Calculated properties

intermetallic Co₂Au₃In₂Bi in No. 25, under 12 GPa by DFT (PBEsol) -> longest Au bond length in the first coordination shell 3.280 angstrom, relative volume variation -11.71 %
strontium chromium fluoride (SrCrF₆) in No. 225 by DFT (PBEsol) -> B0 54 GPa
iron thallium nitride (Fe₇TlN₂) in No. 123 by DFT (PBEsol) -> ρ_calc 9.595 g/cm3, mean NN distance 2.025 angstrom, unit-cell edge length a 3.811 angstrom, c lattice constant 7.428 angstrom, average of the 12 shortest interatomic distances from the Tl site 2.767 angstrom
double perovskite BiCl₆Cs₂Cu by r2SCAN meta-GGA -> theoretical minimum direct energy gap 1.934 eV
calcium silver germanide (Ca₄Ag₃Ge) in No. 166, under 4.5 GPa by PET-MAD-S 1.6 (machine-learned potential) -> average volume per atom 22.4 Å3/atom
intermetallic Ta₃TiV₂Pt₂ in No. 107 by r2SCAN meta-GGA -> ρ_calc 14.17 g/cm3, mean NN distance 2.718 angstrom, unit-cell edge length a 4.517 angstrom, c lattice constant 12.44 angstrom, average of the 14 shortest interatomic distances from the V site 2.900 angstrom
SeTeZr in No. 24 by r2SCAN meta-GGA -> theoretical band-gap energy 1.26 eV
In₅LiS₄Se₄ in No. 111, uniaxial strain ε = -1% along [110] by DFT (PBEsol) -> CBM effective mass 0.14 m_e
A15 Nb₃Si in No. 223, (111) in-plane biaxial strain of +2.4% by DFT (PBEsol) -> theoretical band-gap energy 0.00 eV [experimental value: unstrained Nb3Si (Pm-3n): band gap 0 eV (a metal, no gap)]
CaFLiSe in No. 129 by r2SCAN meta-GGA -> average volume per atom 17.0 Å3/atom
lanthanum chromium ruthenium phosphide (La₂CrRu₃P₄) in No. 115 by MACE-MPA-0 (machine-learned potential) -> heat of formation -0.88 eV per atom
Cl₇FGe₂Sn in No. 8 by HSE06 hybrid DFT -> CBM effective mass 0.70 m_e
F₇PbSb in No. 2, under 2 GPa by r2SCAN+rVV10 -> longest Sb bond length in the first coordination shell 1.900 angstrom, relative volume variation -4.254 %
platinum nickel boride (Pt₂Ni₃B₂) in No. 12, under 1.5 GPa by r2SCAN meta-GGA -> unit-cell edge length a 8.005 angstrom, b 3.019 angstrom, c lattice constant 6.534 angstrom, ρ_calc 13.38 g/cm3, mean NN distance 2.093 angstrom, shortest Pt nearest-neighbour distance 2.217 angstrom
AsB₂P in No. 122, uniaxial strain ε = +1.6% along [001] by GFN1-xTB (tight binding) -> average volume per atom 12.6 Å3/atom
zirconium vanadium carbide (Zr₂V₂C₃) in No. 12 by PBEsol+DMFT -> maximum PM-phase persistent d-shell moment 0.101 μB, largest unscreened (instantaneous) d-shell local moment 1.738 μB, quasi-particle mass in units of the bare band mass 1.118
ZrRhAl5 in P4/mmm by DFT (PBEsol) -> elastic constant C33 239.8 GPa, elastic constant C44 73.26 GPa, Poisson's ratio (Voigt–Reuss–Hill average) 0.242, aggregate compressional wave velocity VP 6.890 km/s, polycrystalline transverse sound velocity 4.019 km/s, Debye temperature from elastic constants 519.3 K
intermetallic LiCu₈ in No. 139 by DFT (PBEsol) -> B0 139 GPa
cesium sodium iridium chloride (Cs₂NaIrCl₆) in No. 225 by SevenNet-l3i5 (machine-learned potential) (remark: without LO-TO splitting) -> ω_max(Γ) 317 cm⁻¹
Cd2AsCl in R3m by DFT (PBEsol) (remark: without LO-TO splitting) -> ω_max(Γ) 212 cm⁻¹
intermetallic V₇Mo₂ in No. 12 by r2SCAN meta-GGA -> average volume per atom 13.8 Å3/atom
intermetallic MnNi₂In₃ in No. 123, under 1.5 GPa by DFT (PBEsol) -> unit-cell edge length a 3.048 angstrom, c lattice constant 9.879 angstrom, ρ_calc 9.353 g/cm3, mean NN distance 2.692 angstrom, shortest In nearest-neighbour distance 2.669 angstrom, longest In bond length in the first coordination shell 3.164 angstrom
AsPPo₃ in No. 13, (100) in-plane biaxial strain of +1.5% by HSE06+D3(BJ) -> theoretical band-gap energy 0.00 eV
praseodymium titanium germanide (PrTiGe) in No. 129, (100) in-plane biaxial strain of +0.8% by r2SCAN meta-GGA (remark: doubtful) -> magnetization M 1.32 μ_B/atom